Computed values

rhombohedral Na2B2ZrO6 in R-3m | HSE06 | calculated band gap: 5.2 eV
rhombohedral ordered Cd0.25Zn0.75Te in R3m | evGW0@r²SCAN | calculated smallest direct gap: 2.282 eV
tetragonal Zr2RuIn in P4/mmm | PBEsol | density: 8.540 g/cm³ | mean distance to the nearest neighbour: 2.869 Å | lattice constant a: 3.149 Å | lattice constant c: 7.813 Å | mean distance from the Ru site to its 8 nearest neighbours: 2.775 Å
Pd2Ni4ZnCd5 in I4/mmm, at 6 GPa | PET-OMAD-S (machine-learned potential) (remark: without LO-TO splitting) | top optical phonon: 252 cm⁻¹
Nb2Al in I4/mmm, on the lattice of Nb2In | r²SCAN | density of states within about 0.2 eV of the Fermi level: 0.922 states/eV per atom | mean Fermi velocity: 3.226 10⁵ m/s
Mg3VO4 in P2/c | r²SCAN | energy of formation: -2.8 eV per atom
tetragonal HfTa2WO10 in P4mm, shear strain of +1.8% between the [110] and [001] directions | r²SCAN+SOC | calculated band gap: 1.9 eV
tetragonal Ti2NbIn in P4/mmm | PET-OMat-S (machine-learned potential) | bulk modulus: 103 GPa
tetragonal Rh2PdAuNi4Ge4 in I4mm, +1.6% (001) biaxial strain | r²SCAN+SOC | density of states within about 0.4 eV of the Fermi level: 0.333 states/eV per atom | energy relative to the unstrained cell: 5.304 meV/atom | mean in-plane stress, positive in tension: 3.810 GPa
monoclinic MgZn2STeSe in C2 | PET-MAD-S 1.6 (machine-learned potential) | bulk modulus: 54 GPa
L12 Ni3Sn in Pm-3m, +0.8% [001] uniaxial strain | HSE06 | calculated band gap: 0.0 eV [experimental value: unstrained Ni3Sn (P63/mmc): band gap = 0 eV (metallic, no gap)]
tetragonal Ac4SeS3Br4 in I-42m | r²SCAN-L (remark: doubtful: it includes the strain energy of another functional's geometry) | energy of mixing from AcSBr and AcSeBr in the P4/nmm structure: 3.994 meV/atom